Computed values

Ti2Mo2CN in Imm2 / DFT (PBE) / mean atomic volume 12.7 Å3/atom
Mn2Ni2SeSTe2 in P3m1, 1/1 superlattice / DFT-LDA / mean atomic volume 16.7 Å3/atom
HfZrS4 in P-3m1, 3/3 superlattice / PBE+D3(BJ) / mean atomic volume 21.7 Å3/atom
rhodium metal (Rh) / AM05 / mean atomic volume 13.5 Å3/atom [observed: volume 13.75 Å³/atom (diffraction)]
CsRbSnCl6 in R-3m, 2/2 superlattice / DFT (PBE) / mean atomic volume 33.1 Å3/atom
yttrium tantalate (YTaO4) in I-4m2 / DFT (PBEsol) / mean atomic volume 14.6 Å3/atom [observed: YTaO4 (P2/c): volume 12.22 Å³/atom (diffraction)]
Cu2Co2N in P4/mmm / DFT (PBE) / mean atomic volume 11.0 Å3/atom
TaNbTiCN2 in P1, 2/2 superlattice / r2SCAN meta-GGA / mean atomic volume 11.3 Å3/atom